Compound; Symmetry; Case; Method; Remark; Result; expt.
InAl3N4 (11-20) surface; P3m1; 6.4 Å thick film; PET-OMat-S (machine-learned potential); -; surface energy γ 1.64 J/m²; -
Pt2In3Al; Cmmm; -; DFT-PBEsol; -; volume per atom 20.5 A^3/atom; -
MoTe2; P2_1/m; isolated sheet, 1 layer thick; DFT (LDA); -; average DOS within approximately ±0.2 eV of the Fermi level 0.261 states/eV per atom; -
Sr2CuO3; Immm; neutral strontium-on-copper antisite, 30-atom host supercell; DFT-PBE; doubtful: the average over energy may be far from the value at the Fermi level itself, and can even change the other way; average DOS within approximately ±0.4 eV of the Fermi level 0.154 states/eV per atom; -
YNi2B2C (100) surface; I4/mmm; 5.3 Å thick film; DFT-PBE; -; surface energy γ 2.15 J/m²; -
InGa2As3 (010) surface; Imm2; 12.5 Å thick film; WC; doubtful: it includes the strain energy of another functional's geometry; surface energy γ 0.64 J/m²; -
SnGe (10-10) surface; P-3m1; H-capped slab of thickness 3.7 Å; DFT-PBE; -; surface energy referenced to the bulk and molecular H2 0.301 J/m²; -
Al2InGaSe4; -; sheet; DFT-PBEsol; doubtful; EA 4.00 eV; -
Ti4C3N; R-3m; neutral C vacancy (site 1 of 2), 32-atom cell; DFT-PBEsol; -; average DOS within approximately ±0.4 eV of the Fermi level 0.272 states/eV per atom; -
CaMn2Ge2 (100) surface; I4/mmm; 7.9 Å thick film; DFT-PBEsol; -; workfunction 4.04 eV; -
SiO2; Pna21; (100) surface, 5.1 Å film; DFT-PBEsol; doubtful; film thickness (nucleus to nucleus) 2.473 Å; -
Si5C3Ge2; I-4m2; nitrogen-on-carbon substitution (site 1 of 2), doped with 16.7% nitrogen; LAK; -; average DOS within approximately ±0.4 eV of the Fermi level 0.121 states/eV per atom; -
beta-NaFeO2-type ZnGeN2 (100) surface; -; 11.0 Å thick film; PBE+D3(BJ); -; calculated bandgap 1.04 eV; bulk ZnGeN2 (Pna21): band gap = 3.2 eV
SnGeH; -; isolated sheet; DFT-PBE; -; calculated direct band gap 0.556 eV; -
L12 Co3Pt (111) surface; -; 6.2 Å thick film; DFT-PBEsol; -; net magnetization 1.45 Bohr magnetons per atom; -
Sc3Al2N5 (110) surface; I4/mmm; 4.3 Å thick film; optB88-vdW; -; EA 2.28 eV; -
Mg4Sn2SiGeN8; P1; -; DFT-PBEsol; -; volume per atom 12.5 A^3/atom; -
NaCrSe2; R-3m; -; HSEsol; -; calculated bandgap 1.27 eV; -
GaAs; -; (10-10)-oriented slab, thickness ≈ 10 Å, P substituted for the outermost As; DFT-PBEsol; -; EA 4.11 eV; -
delta′-NbN (10-10) surface; -; 12.8 Å thick film; DFT-r2SCAN; -; calculated bandgap 0.00 eV; bulk NbN (Fm-3m): band gap = 0 eV (a metal, no gap)
Hf3Zr2; C2/m; -; DFT-PBE; -; volume per atom 22.9 A^3/atom; -
PtCuAl4; I422; -; WC; -; ΔEf -0.43 eV per atom; -
wurtzite AlN; P63mc; -; DFT-PBE; -; ΔEf -1.41 eV per atom; formation enthalpy = -318 kJ/mol (298.15 K)
body-centered cubic V; -; neutral carbon at an interstitial site, vs. pure elements, 32 atoms/cell; MACE-MPA-0 (machine-learned potential); -; formation energy E_f -0.44 eV; -
CSi3; C2/m; -; DFT-r2SCAN; -; "density 2.662 g/cm³; mean distance to the closest neighbouring atom 1.963 Å; a-axis lattice constant 11.61 Å; b-axis lattice constant 3.420 Å; unit-cell parameter c 6.151 Å; β (conventional cell) 100.3 °"; -
K2TiF6; P-3m1; thallium-on-potassium substitution, 1 in every 6 substituted; RPBE; -; "calculated largest gap near EF 4.095 eV; calculated ε(lowest unoccupied) − ε(highest occupied) 4.095 eV"; -
Tl3AsSe3 (11-20) surface; R3m; 9.8 Å thick film; WC; -; calculated direct band gap 1.085 eV; bulk Tl3AsSe3 (R3m): band gap = 1.3 eV
Mg2SiSe6S; R3; sheet, 1 layer; DFT (LDA); doubtful: it includes the strain energy of another functional's geometry; ΔEf -0.49 eV per atom; -
rutile VO2 (100) surface; P4_2/mnm; 4.5 Å thick film; DFT-PBEsol; -; surface energy γ 0.83 J/m²; -
B3 TiC (110) surface; -; 10.0 Å thick film; DFT-r2SCAN; doubtful: it includes the strain energy of another functional's geometry; surface energy γ 2.10 J/m²; TiC (Fm-3m): mean surface energy = 1.19 J/m² (face)
Na3AsS4 (001) surface; I-43m; 10.5 Å thick film; DFT-PBEsol; -; ionisation energy 5.97 eV; -
B1 CdS (110) surface; -; 13.4 Å thick film; DFT-PBEsol; -; surface energy γ 0.72 J/m²; -